DFT results

| Compound | Space group | Functional | Volume [Å³ per atom] | measured |
|---|---|---|---|---|
| K28H26O | Cm | r2SCAN+rVV10 | 22.6 | - |
| aluminium nitride | P6cc, #184 | r2SCAN | 12.9 | AlN (P63mc): volume = 10.43 Å³/atom (diffraction) |
| Ba₁₃B₆₆ | P4/mmm, #123 | r2SCAN+rVV10 | 12.1 | - |
| AcNiGe | I41md | r2SCAN | 22.8 | - |
| GdSb₁₂As₁₀PTe₃₆ | Cm, #8 | r2SCAN+rVV10 | 31.5 | - |
| MgZr₄Al₃C₅Bi₂ | P6̄m2, #187 | r2SCAN | 16.4 | - |
| Co₃Ir | P1̄, #2 | r2SCAN | 11.8 | - |
| ThHfC₂ | R3̄m, #166 | r2SCAN | 15.7 | - |
| Ho₂ScHfRe₆Os₂ | P3m1, #156 | r2SCAN | 17.5 | - |
| Zn₃Be₁₀S₁₃ | P6₃, #173 | r2SCAN | 15.6 | - |
| MgSc₅Nb₆O₂₄ | P1, #1 | r2SCAN | 11.6 | - |
| GdAg₇ZnSn₃Te₄Se₈ | P1, #1 | r2SCAN+rVV10 | 29.0 | - |